DFT results

When N5Sc4Y in No. 71 is calculated with DFT (LDA) (remark: doubtful: it includes the strain energy of another functional's geometry), the energy of formation is -2.47 eV per atom.
We ran DFT-r2SCAN on CN2Nb3Ta3 in No. 143 and found that its energy of formation is -0.95 eV per atom.
When ordered Ta0.25Nb0.75O2 in No. 65 is calculated with DFT-PBEsol, the energy of formation is -2.63 eV per atom.
When Fe3CuCo4Mn4Ni4 in I4mm is calculated with DFT-PBEsol (remark: doubtful: it includes the strain energy of another functional's geometry), the energy of formation is 0.06 eV per atom.
When rock-salt silver chloride is calculated with PET-MAD-S 1.6 (machine-learned potential), the energy of formation is -0.64 eV per atom. When it is measured, the formation enthalpy is -127.07 kJ/mol (298.15 K).
When Sc3TaO7 in C2221 is calculated with MACE-MPA-0+D3(BJ) (machine-learned potential), the energy of formation is -3.49 eV per atom.
When a two-dimensional (2D) nanosheet of Hf3S5Se in No. 157 (1 layer) is calculated with PET-OMAD-S+D3(BJ) (machine-learned potential), the energy of formation is -1.50 eV per atom.
We ran PBE+D3(BJ) on a two-dimensional (2D) nanosheet of MoReS4 in No. 51 (1 layer) and found that its energy of formation is -0.62 eV per atom.
When a two-dimensional (2D) nanosheet of MoO8Ta2 is calculated with DFT-r2SCAN, the energy of formation is -2.48 eV per atom.
We ran rev-vdW-DF2 on PtSe8Sn3 in No. 12 and found that its energy of formation is -0.36 eV per atom.
We ran LAK on stishovite (silica) (remark: doubtful: it includes the strain energy of another functional's geometry) and found that its energy of formation is -2.84 eV per atom. Experimentally, it has a formation enthalpy of -874.4 kJ/mol (stishovite, 298 K).
When a two-dimensional (2D) nanosheet of ordered GaTe0.5Se0.5 in No. 8 (1 layer) is calculated with PBE+D3(BJ), the energy of formation is -0.35 eV per atom.
When alpha-cadmium sulfate is calculated with DFT-r2SCAN, the energy of formation is -1.54 eV per atom. Experimentally, it has a formation enthalpy of -926.17 kJ/mol, or -1.5999 eV/atom (298 K).
When zinc-blende boron nitride is calculated with DFT-PBE, the energy of formation is -1.21 eV per atom. Experiment gives it a formation enthalpy of -266.9 kJ/mol (powder, 298.15 K, fluorine bomb calorimetry).
We ran PET-OMat-S (machine-learned potential) on Co5NiP3 in No. 38 and found that its energy of formation is -0.51 eV per atom.
We ran SevenNet-0 (machine-learned potential) on MgZnSn2O6 in R3 and found that its energy of formation is -1.84 eV per atom.
We ran PET-OMAD-S (machine-learned potential) on MgPb7S8 in P2/m and found that its energy of formation is -0.64 eV per atom.
We ran DFT-PBEsol on luzonite Al0.25Ga0.75As and found that its energy of formation is -0.34 eV per atom.
We ran SevenNet-0 (machine-learned potential) on Fe3Y in No. 166 and found that its energy of formation is -0.14 eV per atom.
We ran PBEsol+D3 on Al2AsGaPSb in No. 1 (remark: doubtful: it includes the strain energy of another functional's geometry) and found that its energy of formation is -0.32 eV per atom.
When a two-dimensional (2D) nanosheet of Cl6FeSc is calculated with DFT-PBEsol (remark: doubtful: it includes the strain energy of another functional's geometry), the energy of formation is -1.47 eV per atom.
We ran rev-vdW-DF2 on a two-dimensional (2D) nanosheet of S2Se2TaZr in No. 6 (1 layer) and found that its energy of formation is -1.15 eV per atom.
We ran PET-OMat-S (machine-learned potential) on S5Te3V2W2 in No. 8 (remark: doubtful: it includes the strain energy of another functional's geometry) and found that its energy of formation is -0.58 eV per atom.
We ran DFT (LDA) on a sheet of TiSnSe4 in C2/m (1 layer) (remark: doubtful: it includes the strain energy of another functional's geometry) and found that its energy of formation is -0.61 eV per atom.